compound & space group & case & experiment & functional & remark & result \\
\hline
L21 Ni$_{2}$VGa & - & - & - & rev-vdW-DF2 & - & formation energy per atom -0.29 eV/atom \\
c-BP & - & - & Debye temperature = 985 K & rev-vdW-DF2 & - & longitudinal sound velocity 11.3 km s⁻¹; v$_{T}$ 7.39 km s⁻¹; Debye temp. 1059 K \\
NdB6 & Pm-3m & - & volume = 10.05 Å³/atom (diffraction) & PBE & - & volume per atom 10.1 Å^3/atom \\
Sn$_{2}$P$_{2}$S$_{6}$ & No. 7 & - & - & optB86b-vdW & - & formation energy per atom -0.41 eV/atom \\
Sn$_{2}$P$_{2}$Se$_{6}$ & No. 14 & lattice parameters and atomic positions from r2SCAN+rVV10 & band gap = 1.73 eV (single crystal) & TASK & - & calculated E$_{g}$ 1.88 eV \\
cubic InP & No. 216 & - & a = 5.869 Å (sphalerite, 298 K) & RPBE & - & lattice parameter a 6.017 Å \\
fluorite CdF2 & Fm-3m & - & a = 5.39 Å (cF12) & MS2 & - & lattice parameter a 5.392 Å \\
delafossite CuAlO2 & R-3m & on the r2SCAN structure & - & r²SCAN with independent particles and HSE06's gap, where absorption reaches 1 per μm & by direct transitions alone, 0.49 eV above the indirect gap & calculated E$_{g}$ (optical) 3.98 eV \\
spinel ZnCo$_{2}$O$_{4}$ & - & - & a = 8.047 Å (spinel) & optB86b-vdW & - & lattice parameter a 8.094 Å \\
K$_{2}$AgIn$_{3}$Se$_{6}$ & No. 15 & lattice parameters and atomic positions from r2SCAN+rVV10 & - & DD-r²SCANH with spin-orbit coupling & - & calculated E$_{g}$ (direct) 2.57 eV \\
CoTiO$_{3}$ & No. 148 & - & - & PBE+U & - & highest phonon frequency as q → 0 including the nonanalytic term 718 cm^-1 \\
C15 ScIr$_{2}$ & - & - & volume = 16.53 Å³/atom (diffraction) & vdW-DF2 & - & volume per atom 18.1 Å^3/atom \\